Task: estimate the DFT-r2SCAN result for Mo2CoB2 (Immm).
Answer: lattice parameter a 3.154 Å, unit-cell parameter b 4.538 Å, cell length c 7.079 Å, crystal density 8.930 g/cc, mean nearest-neighbour distance 2.087 Å and closest atom–atom distance 1.867 Å
In experiments on Mo2CoB2 (Immm), a = 3.166, b = 4.568, c = 7.091 Å (powder XRD, on the paper's own axes).

Task: estimate the DFT-r2SCAN result for ZrVRh6 (P4/mmm).
Answer: lattice parameter a 3.851 Å and cell length c 7.717 Å

Task: estimate the DFT-r2SCAN result for Au2Cu2Sn (I4mm).
Answer: lattice parameter a 3.407 Å and cell length c 14.16 Å

Q: What does DFT-r2SCAN give for an As-on-Te substitution (next to 4 Hg) in Mg3Hg2ZnTe6 (P3m1) (1-in-18 replacement)?
A: The lattice parameter a is 4.524 Å, the cell length c is 22.32 Å, the doped-site bond distance d_avg, averaged over the 4 nearest neighbours is 2.575 Å and the change in average atomic volume is -1.466 %.

Task: estimate the DFT-PBEsol result for MnCuIn2 (P4/mmm).
Answer: lattice parameter a 2.994 Å, cell length c 3.668 Å, crystal density 8.794 g/cc, mean nearest-neighbour distance 2.801 Å, average distance between Mn and its 12 nearest neighbours 2.865 Å and average distance between Cu and its 12 nearest neighbours 2.865 Å

Q: What does DFT-HSE06 give for a P-on-N substitution in K2NiPbN6O12 (Fm-3) (1-in-12 replacement)?
A: The lattice parameter a is 10.76 Å, the doped-site bond distance d_avg, averaged over the 2 nearest neighbours is 1.490 Å and the change in average atomic volume is 2.298 %.

Task: estimate the DFT-r2SCAN result for Hg substituting for Na in NaAgF2 (R-3m) (1 in 7).
Answer: lattice parameter a 3.282 Å, cell length c 19.98 Å, doped-site bond distance d_avg, averaged over the 6 nearest neighbours 2.434 Å and change in average atomic volume 3.837 %

Q: What does DFT-r2SCAN give for an As-on-P substitution in Li5PS (P4/mmm) (1-in-8 replacement)?
A: The lattice parameter a is 4.074 Å, the cell length c is 5.996 Å, the doped-site bond distance d_avg, averaged over the 12 nearest neighbours is 2.722 Å and the change in average atomic volume is 0.610 %.

Task: estimate the DFT-r2SCAN result for a Nb-on-Al substitution in Heusler TiCo2Al (12.5% Nb substitution).
Answer: lattice parameter a 5.847 Å, doped-site bond distance d_avg, averaged over the 8 nearest neighbours 2.514 Å and change in average atomic volume 2.507 %

Q: What does DFT-r2SCAN give for Nb substituting for W in WAl5 (P6322) (1 in 6)?
A: The lattice parameter a is 4.882 Å, the cell length c is 8.864 Å, the doped-site bond distance d_avg, averaged over the 12 nearest neighbours is 2.799 Å and the change in average atomic volume is 0.900 %.

Task: estimate the DFT-r2SCAN result for Ca3Ga2O6 (I4/mmm).
Answer: lattice parameter a 3.766 Å and cell length c 18.96 Å

Task: estimate the DFT-HSE06 result for CaMo2O4 (Imma).
Answer: lattice parameter a 6.814 Å and cell length c 7.330 Å

Q: What does DFT-r2SCAN give for Mg4Ga2N (I41/amd)?
A: The lattice parameter a is 4.226 Å and the cell length c is 25.27 Å.

Task: estimate the DFT-PBEsol result for a (010)-cut slab of Nb3Pd (around 9 Å thick, {110} surface in the parent cubic setting).
Answer: lattice parameter a 3.394 Å, unit-cell parameter b 8.989 Å, mean nearest-neighbour distance 2.722 Å and geometric thickness (center to center of the outermost atoms) 6.568 Å

Task: estimate the DFT-r2SCAN result for Ti3NbRu4 (P4/mmm).
Answer: lattice parameter a 3.082 Å, cell length c 12.41 Å, crystal density 9.030 g/cc, mean nearest-neighbour distance 2.665 Å and closest atom–atom distance 2.654 Å

Task: estimate the DFT-r2SCAN result for KZn2BO3Br2 (R32).
Answer: lattice parameter a 4.967 Å and cell length c 28.37 Å
In experiments on it, a = 4.962, c = 28.199 Å (293 K, X-ray diffraction).

Q: What does DFT-HSE06 give for ZrNbNO3 (P21)?
A: The lattice parameter a is 5.061 Å, the unit-cell parameter b is 5.090 Å, the cell length c is 5.284 Å, the crystal density is 6.081 g/cc, the mean nearest-neighbour distance is 2.006 Å and the β (conventional cell) is 99.06 degrees.

Q: What does DFT-r2SCAN give for an In-on-Si substitution in Pt3Si (C2/m) (1-in-8 replacement)?
A: The lattice parameter a is 7.810 Å, the unit-cell parameter b is 7.835 Å, the cell length c is 5.444 Å, the doped-site bond distance d_avg, averaged over the 6 nearest neighbours is 2.652 Å and the change in average atomic volume is 1.287 %.

Task: estimate the DFT-r2SCAN result for a Pd-on-Mg substitution in ilmenite-type magnesium metasilicate (1-in-8 replacement).
Answer: lattice parameter a 4.744 Å, cell length c 13.74 Å, doped-site bond distance d_avg, averaged over the 6 nearest neighbours 2.175 Å and change in average atomic volume 1.888 %

Task: estimate the DFT-r2SCAN result for La3Y12Sc (P4/mmm).
Answer: lattice parameter a 5.121 Å and cell length c 20.46 Å

Q: What does DFT-PBEsol give for UFe5Si3 (P4/mmm) (remark: doubtful)?
A: The lattice parameter a is 3.869 Å and the cell length c is 7.464 Å.

Task: estimate the DFT-r2SCAN result for a Re-on-Y substitution in YB6 (yttrium hexaboride) (Pm-3m) (1-in-8 replacement) (remark: doubtful: a label or description may not fit the structure that was computed).
Answer: lattice parameter a 4.096 Å and doped-site bond distance d_avg, averaged over the 24 nearest neighbours 3.044 Å

Q: What does DFT-r2SCAN give for a S-on-P substitution (site 2 of 2) in Al7P4As3 (R3) (1-in-12 replacement)?
A: The lattice parameter a is 10.39 Å, the cell length c is 9.628 Å, the doped-site bond distance d_avg, averaged over the 4 nearest neighbours is 2.446 Å and the change in average atomic volume is -0.442 %.

Task: estimate the DFT-r2SCAN result for a Ga-on-Si substitution in Fe2Al3Si (Fd-3m) (1-in-4 replacement).
Answer: lattice parameter a 10.71 Å, doped-site bond distance d_avg, averaged over the 12 nearest neighbours 2.531 Å and change in average atomic volume 1.148 %